Simulation summary

As measured, undoped TiO2 (I41/amd) has a band gap of 3.4 eV. According to r²SCAN+rVV10, P substituting for O in anatase TiO2 [I41/amd] (1 in 20) has a theoretical largest eigenvalue gap in the neighborhood of the Fermi level of 1.147 eV and a theoretical highest occupied to lowest unoccupied eigenvalue gap of 1.147 eV. According to mBEEF, monoclinic ordered Sn0.6Ge0.4 [C2] has a N(E) within ~0.4 eV of EF of 0.084 states/eV per atom. At the r²SCAN-L level, ZrPtGe [Pnma] shows a theoretical electronic band gap of 0.00 eV. According to HSE06 hybrid DFT, Cl substituting for S (site 2 of 3) in Mo3VS6Se2 [P-6m2] (1 in 18) (remark: doubtful: it includes the strain energy of another functional's geometry) has a substitution energy E_sub of 1.42 eV. According to HSE06 hybrid DFT, cubic tantalum monoxide [Pm-3m] (remark: doubtful: it includes the strain energy of another functional's geometry) has a ΔHf of -2.06 eV per atom. According to rSCAN, CoSi4 [P3121] (remark: doubtful: the average over energy may be far from the value at the Fermi level itself, and can even change the other way) has a N(E) within ~0.4 eV of EF of 0.213 states/eV per atom. At the MACE-MPA-0 (machine-learned potential) level, a neutral missing P atom in cubic CuMgP [F-43m] (24-atom supercell, referenced to the pure elements) shows a formation energy E_f of 1.35 eV. At the r2SCAN meta-GGA level, a (001) slab of ZrMgSb (thickness: approx. 7 Å, indexing: ordered cell, substitution: Zn for outermost Mg) shows a work function of 4.33 eV. According to MS0, the (110) surface of Pd4Au5 [I4/mmm] (12.0 Å film) has a N(E) within ~0.2 eV of EF of 0.750 states/eV per atom. According to PBEsol+SOC, cubic RuCaSrBaO6 [F-43m] (remark: not the ground state) has a N(E) within ~0.4 eV of EF of 0.404 states/eV per atom, a maximum site-projected spin moment of 1.158 Bohr magnetons and a maximum absolute site-resolved orbital moment m_orb of 0.065 Bohr magnetons. At the vdW-DF3-opt1 level, a neutral missing In atom (site 1 of 2) in monoclinic Ga5In2P4As3 [Cm] (28-atom supercell, referenced to the pure elements) (remark: doubtful: it includes the strain energy of another functional's geometry) shows a formation energy E_f of 3.22 eV. According to HSE12, a neutral missing Ca atom (site 1 of 2) in monoclinic Ca2GeS4 [P21] (28-site supercell) has a theoretical largest eigenvalue gap in the neighborhood of the Fermi level of 3.792 eV and a theoretical highest occupied to lowest unoccupied eigenvalue gap of 3.792 eV.